Computed values

According to HSE06, BaHgGeS4 (Ama2) has a calculated band gap of 2.99 eV.

According to HSE06, Cu3VO4 (Cm) has a calculated band gap of 1.82 eV. As measured, Cu3VO4 (I-42m) has an optical gap of 1.17 eV (roughly, at an unstated temperature, by diffuse reflectance, on a powder).

According to HSE06, LiBrO3·H2O (P1) has a calculated band gap of 5.42 eV.

According to r²SCAN+rVV10, Nb7B4C4 (Immm) has a calculated band gap of 0.00 eV.

According to HSE06, PbHgO2 (R-3m) has a calculated band gap of 2.11 eV.

According to HSE06, GaSn2Br5 (P21/c) has a calculated band gap of 2.55 eV.

According to HSE06, BaSi2B2O8 (P321) has a calculated band gap of 7.24 eV.

At the HSE06 level, Rb2TlBiF6 (R3) shows a calculated band gap of 5.03 eV.